Simulation summary

Q: What does r²SCAN+rVV10 give for Li2CaCeCl8 [P-1, No. 2]?
A: The V/N is 26.2 Å³ per atom.

Task: estimate the r²SCAN+U+rVV10 result for LiTl2MnBr5 [Cmc2_1, No. 36].
Answer: mean Bader basin volume V_Bader of Li 3.8 Å3, mean Bader basin volume V_Bader of Tl 30.6 Å3, mean Bader basin volume V_Bader of Mn 12.7 Å3 and mean Bader basin volume V_Bader of Br 36.6 Å3

Task: estimate the r²SCAN shifted to the HSE06 gap result for SrAgZn2F8 [I-4].
Answer: refractive index extrapolated to infinite wavelength 1.65, electronic dielectric constant 2.71, refractive index n (λ = 589 nm) 1.79, long-wavelength birefringence 0.071, 589 nm birefringence 0.119 and optical absorption edge at 1 μm⁻¹ (direct transitions only) 2.31 eV

Q: What does r2SCAN give for Y2CrN3 [Immm, No. 71]?
A: The mean Bader basin volume V_Bader of Y is 12.7 Å3, the mean Bader basin volume V_Bader of Cr is 11.2 Å3 and the mean Bader basin volume V_Bader of N is 13.7 Å3.

Q: What does r2SCAN give for RbSrScF6 [Imma, No. 74]?
A: The ⟨q_Bader⟩(Rb) is 0.93 e, the ⟨q_Bader⟩(Sr) is 1.73 e, the ⟨q_Bader⟩(Sc) is 2.23 e and the ⟨q_Bader⟩(F) is -0.81 e.

Task: estimate the r2SCAN result for PuRuB4 [Pbam] (remark: metallic, and in good metals electrons carry most of the heat).
Answer: ratio of bulk to shear moduli (K/G) 1.20, longitudinal elastic wave velocity (vl) 6.79 km/s, transverse speed of sound 4.27 km/s, mean acoustic wave velocity 4.70 km/s, Debye temperature 643 K and κ_min 1.8 W/(m·K)

Task: estimate the r²SCAN+rVV10 result for LaInTe2 [R-3m, No. 166].
Answer: stiffness coefficient c11 52.3 GPa, stiffness coefficient c12 14.1 GPa, stiffness coefficient c13 23.1 GPa, stiffness coefficient c33 49.5 GPa, stiffness coefficient c44 27.0 GPa and stiffness coefficient c14 12.1 GPa

Task: estimate the r²SCAN+SOC result for Li2B2S5 [Cmcm, No. 63].
Answer: r2SCAN gap with SOC 2.78 eV

Q: What does HSE06 give for NaAlSbH [R-3m]?
A: The theoretical minimum vertical gap between the valence and conduction bands is 2.73 eV, the theoretical band gap in the presence of spin-orbit coupling is 1.94 eV and the theoretical min. direct gap (incl. SOC) is 2.53 eV.

Task: estimate the r²SCAN+rVV10 result for Cs2SiP2 [Ibam, No. 72].
Answer: 5p-projected electron count per Cs site in the occupied bands 5.9, occupied Cs 5p band center relative to the valence band maximum -9.60 eV, 3p-projected electron count per Si site in the occupied bands 2.5, 3p-projected electron count per P site in the occupied bands 4.2 and occupied P 3p band center relative to the valence band maximum -2.23 eV

Q: What does r²SCAN+rVV10 give for NaZnInCl6 [P-31c]?
A: The minimum Zn–Cl interatomic distance is 2.46 angstrom, the minimum In–Cl interatomic distance is 2.52 angstrom and the minimum Na–Cl interatomic distance is 2.79 angstrom.

Q: What does r2SCAN give for YRh3Si2 [P6/mmm, No. 191]?
A: The minimum Rh–Si interatomic distance is 2.41 angstrom and the minimum Y–Si interatomic distance is 3.17 angstrom.

Task: estimate the r²SCAN+rVV10 result for Sr4OBr6 [P6_3mc, No. 186].
Answer: effective mass of electrons 0.32 m0

Q: What does r²SCAN+rVV10 give for CeInSiS4 [P-1, No. 2]?
A: The energy above hull (E_hull) is 41 meV per atom, the E_coh is 4.74 eV per atom and the density is 3.94 g/cm³.

Task: estimate the r2SCAN result for AgHg2AsO4 [Pbam, No. 55].
Answer: minimum As–O interatomic distance 1.69 angstrom, minimum Hg–O interatomic distance 2.27 angstrom and minimum Ag–O interatomic distance 2.30 angstrom

Q: What does r2SCAN give for Nb2CrMn [P4/mmm, No. 123]?
A: The heat of formation is 0.09 eV per atom.

Q: What does r2SCAN give for Hf2Nb2Ru [I4/mmm, No. 139]?
A: The resistivity–mean free path product along the worst axis is 26.6 ×10⁻¹⁶ Ω m².

Task: estimate the r²SCAN+rVV10 result for FrBaVSe4 [P2_1/m, No. 11].
Answer: ⟨q_Bader⟩(Fr) 0.83 e, ⟨q_Bader⟩(Ba) 1.46 e, ⟨q_Bader⟩(V) 1.42 e and ⟨q_Bader⟩(Se) -0.93 e

Task: estimate the r²SCAN+rVV10 result for La3TiSb5 [P6_3/mcm, No. 193].
Answer: ε2^inter(3 eV) 16 and ε2^inter(5 eV) 9.6

Experimentally, NaZnFe2(PO4)3 (P212121) has a volume of 12.41 Å³/atom (293 K, diffraction).
Task: estimate the r²SCAN+U result for NaZnFe2(PO4)3 [P2_12_12_1, No. 19].
Answer: V/N 12.3 Å³ per atom

Q: What does r2SCAN give for Y4Pt2Ag [R-3m, No. 166]?
A: The DOS at the Fermi level (SOC included) is 0.63 per eV per atom.

Task: estimate the r2SCAN result for Ti3CuN [Cmcm, No. 63].
Answer: resistivity–mean free path product along the worst axis 23.2 ×10⁻¹⁶ Ω m²

Q: What does r2SCAN give for Ti2IrCu [Cmcm, No. 63]?
A: The volume-normalized absorption cross section of a small nanosphere in water (400–700 nm) is 14 μm²/μm³ and the volume-normalized absorption cross section of a small nanosphere in water (700–1350 nm) is 4.2 μm²/μm³.

Q: What does r2SCAN give for Ti4Sb2P [Pbam, No. 55]?
A: The V/N is 19.1 Å³ per atom.